Sr2Fe2O5 (Ima2): calculated and measured properties

Highest zone-center phonon (calculated without LO-TO splitting)
- calculated, r2SCAN+U+rVV10: 699 cm⁻¹
- calculated, r2SCAN+U: 695 cm⁻¹
- experiment: 660 cm⁻¹ (Raman)

Formation energy
- calculated, r2SCAN+rVV10: -2.438 eV/atom
- calculated, r2SCAN: -2.388 eV/atom
- calculated, r2SCAN+U+rVV10: -2.425 eV/atom
- calculated, PBE: -2.047 eV/atom
- calculated, r2SCAN+U: -2.415 eV/atom
- experiment: -509.6 kcal/mol, or -2.455 eV/atom (formation enthalpy, 298 K)

Volume
- calculated, r2SCAN: 13.48 Å³/atom
- calculated, PBE: 13.76 Å³/atom
- calculated, r2SCAN+U: 13.6 Å³/atom
- calculated, r2SCAN+U+rVV10: 13.46 Å³/atom
- calculated, r2SCAN+rVV10: 13.34 Å³/atom
- experiment: 13.57 Å³/atom (diffraction)

Néel temperature
- calculated, r2SCAN: 669 K
- calculated, r2SCAN+U fit to orders, Monte Carlo: 596 K
- experiment: 700 K (brownmillerite, approximate)